[PET-OMAD-S (machine-learned potential)] AuAg9In2 [Cmmm], biaxial ε_∥ = +1.2%, (001) plane: E(ε) − E(0) = 1.348 meV/atom, average in-plane normal stress (+ tensile, − compressive) = 1.034 GPa
[PBE] PbTiO3 [Amm2]: calculated lowest direct bandgap = 2.593 eV
[EAM (force field)] Mg3PdAu8 [P-4m2]: C44 = 38.52 GPa
[PBE] MnP-type NiGe, +0.8% [100] uniaxial strain: D(E) averaged from about 0.2 eV below to about 0.2 eV above E_F = 0.324 states/eV per atom, E(ε) − E(0) = 0.372 meV/atom, uniaxial stress (tension positive) = 1.102 GPa
[PBEsol] YSc2InN4 [I-4m2], -3% [110] uniaxial strain: cell parameter a = 4.573 Å, c-axis lattice parameter = 9.315 Å, ρ_calc = 5.966 g cm⁻³, mean nearest-neighbor separation = 2.243 Å, shortest Y–neighbor distance in the first coordination shell = 2.290 Å, longest Y–X distance (X = first-shell neighbor) = 2.408 Å
[HSE06] Rb4Pd3Ni3S8 [C2], biaxial ε_∥ = +2%, (001) plane: calculated lowest direct bandgap = 2.433 eV
[PBE] Ga2NP [P3m1], P3m1-ordered, unlike-pair fraction 25%: volume per atom = 16.1 A^3/atom
[B3LYP] Ca2VN3 [C2/c], pressurized to 2 GPa: calculated band gap E_g = 3.20 eV
[r2SCAN] TaWCN [Pmm2], -1.5% [001] uniaxial strain: calculated band gap E_g = 0.00 eV
[RPBE] Ba2BiTaS6 [Fm-3m]: calculated band gap E_g = 1.09 eV
[CHGNet 0.3.0 (machine-learned potential)] Ga8P3As5 [P2], -2.25% [100] uniaxial strain: E(ε) − E(0) = 1.121 meV/atom, uniaxial stress (tension positive) = -0.715 GPa
[r2SCAN] CrVO4 [Cmmm], -3% [001] uniaxial strain: net magnetization = 0.50 μ_B/atom
[PBEsol] Ba2ZrTe4 [I4/mmm], -2.4% biaxial (001) strain at constant perpendicular cell length: mean nearest-neighbor separation = 2.930 Å, shortest Zr–neighbor distance in the first coordination shell = 2.686 Å, longest Zr–X distance (X = first-shell neighbor) = 2.910 Å
[PBEsol] BaSn2 [P-3m1]: cell parameter a = 4.691 Å, c-axis lattice parameter = 5.449 Å, ρ_calc = 5.994 g cm⁻³, mean nearest-neighbor separation = 3.111 Å [experiment: a = 4.652, c = 5.546 Å (EuGe2-type hexagonal (hP3), earlier experiment)]
[r2SCAN] ZrSiCSn [Pmm2]: D(E) averaged from about 0.2 eV below to about 0.2 eV above E_F = 0.605 states/eV per atom, average Fermi velocity = 3.789 10⁵ m/s
[r2SCAN] layered perovskite Cs3Sb2Br9: calculated band gap E_g = 2.14 eV [experiment: optical gap = 2.52 eV (powder, absorption edge)]
[PBE+U] La2PtTiO6 [P4/mmm], pressurized to 6 GPa: calculated band gap E_g = 0.00 eV
[MACE-MPA-0 (machine-learned potential)] InTiO3 [Pm-3m]: lowest Γ-point phonon frequency excluding acoustic modes (imaginary reported as negative) = -141.3 1/cm
[PBE] Ga3AlP3As [Amm2], +1.2% [100] uniaxial strain: longest P–X distance (X = first-shell neighbor) = 2.419 Å, average transverse strain = -0.265 %
[SevenNet-l3i5 (machine-learned potential)] KBiO3 [R-3c] (remark: without LO-TO splitting): top zone-centre optical mode = 600 1/cm
[LDA] Ga2SeS, sheet (remark: doubtful): electron affinity = 3.92 eV
[PET-OMat-S (machine-learned potential)] LaPd2As2 [P4/mmm]: lowest Γ-point phonon frequency excluding acoustic modes (imaginary reported as negative) = 74.40 1/cm
[PBEsol] SnGeSi2O8 [P1], +0.75% [001] uniaxial strain (remark: doubtful): directionally averaged hole effective mass (harmonic mean) = 5.127 m_0
[PBE] CuZnO2 [P3m1], pressurized to 10 GPa: D(E) averaged from about 0.4 eV below to about 0.4 eV above E_F = 0.564 states/eV per atom